DFT results

| Compound | Space group | System | Method | Remark | Calculated E<sub>gap</sub> [eV] | lab value |
|---|---|---|---|---|---|---|
| chalcopyrite MgSiN2 | I-42d | - | HSE06@PBE | - | 4.8 | MgSiN2 (wurtzite-type superstructure, orthorhombic, Pna21): band gap = 5.6 eV (powder, X-ray absorption and emission spectroscopy) |
| orthorhombic LaHfNO<sub>2</sub> | I2<sub>1</sub>2<sub>1</sub>2<sub>1</sub>, no. 24 | - | optB88-vdW | - | 2.5 | LaHfNO2 (Pnma): band gap = 3.35 eV |
| h-boron nitride | - | - | GW (G₀W₀@PBE) | - | 5.1 | band gap = 6.0 eV (hexagonal (α-BN), approximate) |
| orthorhombic Ag<sub>2</sub>CuAl<sub>2</sub> | Immm, no. 71 | under biaxial strain of -1% in the (001) plane | DFT (PBE) | - | 0.0 | - |
| tetragonal Na<sub>2</sub>CaH<sub>2</sub>Cl<sub>2</sub> | P4/mmm, no. 123 | - | HSE06@PBE | - | 3.8 | - |
| tetragonal InAl<sub>2</sub>PAs<sub>2</sub> | I-4m2, no. 119 | under 0.5 GPa pressure | HSE06@PBE | - | 2.0 | - |
| tetragonal ScInN<sub>2</sub> | P4/mmm, no. 123 | - | DFT (PBEsol) | - | 0.6 | - |
| orthorhombic Li<sub>4</sub>MoFe<sub>3</sub>P<sub>4</sub> | Amm2, no. 38 | under biaxial strain of -1% in the (100) plane | DFT (PBE) | - | 0.0 | - |
| tetragonal Ti<sub>2</sub>Ta<sub>2</sub>Ir<sub>5</sub>Ni | P4mm, no. 99 | - | DFT (LDA) | - | 0.0 | - |
| rhombohedral alumina (Al<sub>2</sub>O<sub>3</sub>) | R-3, no. 148 | - | HSE06@PBE | - | 7.7 | Al2O3 (phase not stated): band gap = 8.8 eV (direct) |
| PbZnSSe | Pmm2 | on the lattice of PbCdSSe | DFT (PBE) | - | 0.0 | - |
| Ge2Bi2Te5 | Cm | - | GW (G₀W₀@PBE) | doubtful: the k-points may have missed a band edge, or a crossing of bands | 0.4 | - |
| tetragonal SrPbTiSnO<sub>6</sub> | P4/nmm, no. 129 | - | HSEsol | - | 3.3 | - |
| trigonal BaSi2 | P-3m1 | -1.5% biaxial strain in the (0001) plane | DFT (PBEsol) | - | 0.0 | unstrained BaSi2 (orthorhombic): band gap = 1.3 eV (polycrystal, resistivity vs temperature) |
| wurtzite AlN | P63mc | - | GW (G₀W₀@PBE) | - | 5.7 | band gap = 6.2 eV (2H, direct) |
| orthorhombic YGe | Cmcm, no. 63 | at the lattice parameters of ScGe | DFT (PBEsol) | - | 0.0 | unstrained YGe (Cmcm): band gap = 0 eV (metallic, no gap) |
| YGaN2 | P3m1 | - | HSE06@PBE | - | 2.0 | - |
| monoclinic WMo<sub>3</sub>O<sub>12</sub> | Pm, no. 6 | under biaxial strain of +1% in the (001) plane | DFT (LDA) | - | 1.4 | - |
| LaYAl2O6 | I-42m | - | DFT (r2SCAN) | - | 4.2 | - |
| monoclinic SnGe<sub>4</sub>SiN<sub>8</sub> | C2/m, no. 12 | - | HSE06@PBE | - | 2.4 | - |
| Ge3Si5 | P3m1 | -0.5% biaxial strain in the (0001) plane | GW (G₀W₀@PBE) | - | 0.8 | - |
| hexagonal LaInGa | P-6m2, no. 187 | at the lattice parameters of LaHgGa | rSCAN | - | 0.0 | - |
| rhombohedral InB<sub>3</sub>Sb<sub>4</sub> | R3m, no. 160 | - | HSEsol | - | 0.0 | - |
| trigonal SnSi<sub>5</sub>C<sub>4</sub>Ge<sub>2</sub> | P3m1, no. 156 | uniaxially strained by -1.2% along [1-100] | DFT (PBE) | - | 0.0 | - |